DFT results

defect chalcopyrite ZnIn<sub>2</sub>Te<sub>4</sub> by LDA -> formation enthalpy -0.32 eV per atom
Cd2Hg3SeTe4 [Imm2], (100) surface, 9.1 Å film by PBE+D3(BJ) -> ionization energy 5.09 eV
NaMgAs [P4/nmm], (101) surface, 11.2 Å film by HSE06@PBE -> theoretical band-gap energy 1.07 eV
(001) CoNi<sub>2</sub>Si<sub>6</sub> surface [Immm, no. 71], thickness t = 5.7 Å by RPBE -> DOS within ~0.2 eV of E<sub>F</sub> 0.556 states/eV per atom
(110) chalcopyrite AgGaSe<sub>2</sub> surface [I-42d, no. 122], thickness t = 6.3 Å by PBEsol -> ionization energy 5.76 eV
LaScO3 [R-3c] by r2SCAN -> theoretical band-gap energy 4.62 eV [observed: LaScO3 (Pnma): band gap = 6.0 eV (onset of optical conductivity)]
ordered Zr<sub>0.5</sub>Ti<sub>0.5</sub>O<sub>2</sub> [Pmc2<sub>1</sub>, no. 26], neutral O vacancy (VO) (next to 2 Ti and 1 Zr), 24-atom cell, μ<sub>i</sub> = μ<sub>i</sub>(pure element) by PBE (remark: doubtful: it includes the strain energy of another functional's geometry) -> ΔE<sub>f</sub> 5.37 eV
Cu [Fm-3m, no. 225] by RPBE -> volume per atom 12.4 Å³ per atom [observed: volume = 11.58 Å³/atom (diffraction)]
HfZrCO [R3m, no. 160], neutral C vacancy (VC), 28-atom cell, μ<sub>i</sub> = μ<sub>i</sub>(pure element) by r²SCAN+SOC (remark: doubtful: it includes the strain energy of another functional's geometry) -> ΔE<sub>f</sub> 3.27 eV
Li<sub>7</sub>Pb<sub>2</sub> [Cmmm, no. 65], Sb replacing Pb (SbPb) (next to 13 Li and 1 Pb), 1 in every 8 substituted by PET-MAD-S 1.6 (machine-learned potential) -> energy of substitution -1.27 eV
(111) NiTi<sub>2</sub> surface [Fm-3m, no. 225], thickness t = 13.5 Å by MACE-MPA-0 (machine-learned potential) -> surface formation energy 1.39 J/m^2
(100) ScAlO<sub>3</sub> surface [C2/m, no. 12], thickness t = 12.5 Å by HSE06 -> theoretical band-gap energy 6.06 eV
(001) TiB surface [Pnma, no. 62], thickness t = 6.8 Å by LDA -> E<sub>vac</sub> − E<sub>F</sub> 3.49 eV
BaRhAgAs<sub>2</sub> [I-4m2, no. 119] by PBEsol -> DOS within ~0.2 eV of E<sub>F</sub> 0.769 states/eV per atom
ordered InTe<sub>0.5</sub>Se<sub>0.5</sub> [R3m, no. 160] by r²SCAN+D3(BJ) -> electron effective mass 0.10 m_0
orthorhombic ZnSb [Pbca], (001) surface, 12.1 Å film by PBEsol -> surface formation energy 0.36 J/m^2